Calculated properties

Compound & Symmetry & Case & Functional & Remark & Result & experiment \\
\hline
Pb2TiSnO6 & Fm-3m & - & PBE & - & a 8.090 Å; mass density 8.493 g/cm³; mean NN distance 2.160 Å; minimum first-shell distance around Sn 2.072 Å; d_max from Sn to its first coordination shell 2.072 Å & - \\
rhombohedral InBP2 & R3m & (0001) plane strained biaxially by -2% & PBE & - & a 3.609 Å; cell parameter along the c axis 19.09 Å; mass density 4.340 g/cm³; mean NN distance 2.125 Å; minimum first-shell distance around In 2.444 Å; d_max from In to its first coordination shell 2.541 Å & - \\
monoclinic HfZr3S2Se6 & Pm & - & PBE+D3(BJ) & - & a 6.413 Å; lattice constant b 3.703 Å; cell parameter along the c axis 11.99 Å; mass density 5.775 g/cm³; mean NN distance 2.612 Å; lattice angle β of the conventional cell 90.01 degrees & - \\
trigonal Ga3AsSb2 & P3m1 & - & PBEsol & - & a 4.222 Å; cell parameter along the c axis 10.34 Å; mass density 5.489 g/cm³; mean NN distance 2.547 Å & - \\
trigonal Ge7Si & P3m1 & (0001) plane strained biaxially by +3% & PBEsol & - & a 4.109 Å; cell parameter along the c axis 12.93 Å; mass density 4.710 g/cm³; mean NN distance 2.460 Å; minimum first-shell distance around Si 2.405 Å; d_max from Si to its first coordination shell 2.482 Å & - \\
orthorhombic Pb3Sn3STe5 & Pmmm & uniaxial [001] strain of -0.75% & r2SCAN & - & a 4.517 Å; lattice constant b 6.399 Å; cell parameter along the c axis 13.40 Å; mass density 7.064 g/cm³; mean NN distance 3.141 Å; minimum first-shell distance around Te 3.165 Å & - \\
monoclinic Ga6SbBi5 & Cm & - & PBEsol & - & a 14.74 Å; lattice constant b 4.456 Å; cell parameter along the c axis 12.57 Å; mass density 7.050 g/cm³; mean NN distance 2.709 Å; lattice angle β of the conventional cell 115.2 degrees & - \\
hexagonal HfMoN2 & P-6m2 & - & PBE & - & a 3.005 Å; cell parameter along the c axis 5.562 Å; mass density 11.55 g/cm³; mean NN distance 2.202 Å; minimum first-shell distance around Hf 2.267 Å; d_max from Hf to its first coordination shell 2.267 Å & - \\
monoclinic LiPd2FeO4 & C2/m & (010) plane strained biaxially by +1% & PBE & - & a 12.16 Å; lattice constant b 2.799 Å; cell parameter along the c axis 5.106 Å; mass density 6.532 g/cm³; mean NN distance 1.915 Å; minimum first-shell distance around O 1.858 Å & - \\
monoclinic CdHg5Te6 & C2 & (001) plane strained biaxially by +1% & PBE & - & a 22.21 Å; lattice constant b 4.883 Å; cell parameter along the c axis 7.932 Å; mass density 7.630 g/cm³; mean NN distance 2.748 Å; minimum first-shell distance around Cd 2.840 Å & - \\
orthorhombic BaNdFe2O5 & Pmma & - & PBE+U & - & a 8.198 Å; lattice constant b 3.956 Å; cell parameter along the c axis 7.754 Å & - \\
GeSi2N4 & Pm & - & PBEsol & - & a 7.758 Å; lattice constant b 2.967 Å; cell parameter along the c axis 7.766 Å; mass density 3.957 g/cm³; mean NN distance 1.754 Å; lattice angle β of the conventional cell 119.8 degrees & - \\
trigonal MgCdZn4O6 & P3m1 & uniaxial [1-100] strain of +1% & PBEsol & - & a 3.308 Å; cell parameter along the c axis 16.01 Å; mass density 5.448 g/cm³; mean NN distance 1.986 Å; minimum first-shell distance around O 1.951 Å; d_max from O to its first coordination shell 2.216 Å & - \\
rutile GeO2 & P42/mnm & starting from the rutile prototype & PBE+D3(BJ) & - & a 4.455 Å; cell parameter along the c axis 2.900 Å; mass density 6.037 g/cm³; mean NN distance 1.895 Å; smallest separation between any germanium atom and another atom 1.895 Å & a = 4.39, c = 2.86 Å (rutile), density = 6.239 g/cm³ (α, tetragonal, 293 K) \\
delafossite CuRhO2 & R-3m & +1.5% biaxial strain in the (0001) plane & PBEsol & - & a 3.117 Å; cell parameter along the c axis 16.75 Å; mass density 7.018 g/cm³; mean NN distance 1.878 Å; minimum first-shell distance around Rh 2.043 Å; d_max from Rh to its first coordination shell 2.043 Å & unstrained CuRhO2 (CsCl2I type, R-3m): a = 3.075, c = 17.165 Å \\
Hf3ZrO8 & Pmm2 & - & PBEsol & - & a 3.561 Å; lattice constant b 7.121 Å; cell parameter along the c axis 5.142 Å; mass density 9.611 g/cm³; mean NN distance 2.061 Å & - \\
tetragonal Fe3MnPtNi & P4mm & (001) plane strained biaxially by -1.5% & PBEsol & doubtful & a 2.521 Å; cell parameter along the c axis 10.78 Å; mass density 11.55 g/cm³; mean NN distance 2.476 Å; minimum first-shell distance around Ni 2.478 Å; d_max from Ni to its first coordination shell 2.521 Å & - \\
orthorhombic NbPSe & Immm & uniaxial [010] strain of +3% & PBEsol & - & a 3.403 Å; lattice constant b 4.950 Å; cell parameter along the c axis 12.30 Å; mass density 6.505 g/cm³; mean NN distance 2.559 Å; minimum first-shell distance around P 2.385 Å & NbPSe (Immm): a = 3.462, b = 4.821, c = 12.33 Å (diffraction, on the paper's own axes) \\
hexagonal Na2Pd3Ni3Ge4 & P6/mmm & uniaxial [0001] strain of -0.5% & PBE & - & a 5.573 Å; cell parameter along the c axis 7.482 Å; mass density 6.864 g/cm³; mean NN distance 2.565 Å; minimum first-shell distance around Ge 2.384 Å; d_max from Ge to its first coordination shell 2.552 Å & - \\
NbPtSe2Te2 & P2/m & - & rev-vdW-DF2 & - & a 6.070 Å; lattice constant b 3.713 Å; cell parameter along the c axis 6.717 Å; mass density 7.706 g/cm³; mean NN distance 2.642 Å; lattice angle β of the conventional cell 93.60 degrees & - \\
monoclinic WMoS2Se2 & Pm & - & PBE+D3(BJ) & - & a 5.560 Å; lattice constant b 3.214 Å; cell parameter along the c axis 12.49 Å; mass density 7.469 g/cm³; mean NN distance 2.446 Å; lattice angle β of the conventional cell 90.00 degrees & - \\
orthorhombic WMo2 & Fmmm & (100) plane strained biaxially by +2% & PBE & - & a 3.127 Å; lattice constant b 4.571 Å; cell parameter along the c axis 13.73 Å; mass density 12.71 g/cm³; mean NN distance 2.768 Å; minimum first-shell distance around Mo 2.768 Å & - \\
hexagonal W4MoN5 & P-6m2 & (0001) plane strained biaxially by +1.6% & PBEsol & - & a 2.892 Å; cell parameter along the c axis 14.18 Å; mass density 14.57 g/cm³; mean NN distance 2.181 Å; minimum first-shell distance around W 2.157 Å; d_max from W to its first coordination shell 2.194 Å & - \\
orthorhombic Tm2Ni3Si4 & Cmce & - & PBE & - & a 5.319 Å; lattice constant b 14.11 Å; cell parameter along the c axis 7.030 Å & - \\
orthorhombic Ag2S & Cmcm & (100) plane strained biaxially by -2.4% & PBEsol & - & a 4.738 Å; lattice constant b 6.772 Å; cell parameter along the c axis 7.025 Å; mass density 7.303 g/cm³; mean NN distance 2.427 Å; minimum first-shell distance around Ag 2.396 Å & unstrained Ag2S (acanthite, monoclinic, P21/c): density = 7.317 g/cm³ \\
PbCdS2 & P4/mmm & at 3 GPa & PBE & - & a 4.014 Å; cell parameter along the c axis 5.670 Å; mass density 6.976 g/cm³; mean NN distance 2.835 Å; minimum first-shell distance around Cd 2.835 Å; d_max from Cd to its first coordination shell 2.838 Å & - \\
monoclinic CoAl & Cm & (010) plane strained biaxially by -2% & PBEsol & - & a 8.691 Å; lattice constant b 2.758 Å; cell parameter along the c axis 6.075 Å; mass density 6.178 g/cm³; mean NN distance 2.402 Å; minimum first-shell distance around Co 2.379 Å & unstrained CoAl (cubic, Pm-3m): density = 6.04 g/cm³ (theoretical density) \\
trigonal NaSnNiF6 & P321 & - & PBE+U & - & a 9.465 Å; cell parameter along the c axis 4.737 Å & - \\
CdZn5S6 & P3m1 & - & LDA & - & a 3.782 Å; cell parameter along the c axis 18.79 Å; mass density 4.508 g/cm³; mean NN distance 2.307 Å & - \\
tetragonal WMoO6 & P4/mmm & - & PBEsol & - & a 3.793 Å; cell parameter along the c axis 7.586 Å; mass density 5.716 g/cm³; mean NN distance 1.895 Å; minimum first-shell distance around Mo 1.893 Å; d_max from Mo to its first coordination shell 1.897 Å & - \\
rhombohedral Y2Sc5N7 & R-3m & - & LDA & - & a 3.217 Å; cell parameter along the c axis 55.17 Å; mass density 5.044 g/cm³; mean NN distance 2.261 Å; minimum first-shell distance around Y 2.347 Å; d_max from Y to its first coordination shell 2.347 Å & - \\
tetragonal BiTaO4 & I41/amd & uniaxial [001] strain of -1% & PBEsol & - & a 7.477 Å; cell parameter along the c axis 6.696 Å; mass density 8.055 g/cm³; mean NN distance 1.939 Å; minimum first-shell distance around O 1.853 Å; d_max from O to its first coordination shell 1.853 Å & unstrained BiTaO4 (phase not stated): density = 9.149 g/cm³ (from XRD lattice parameters) \\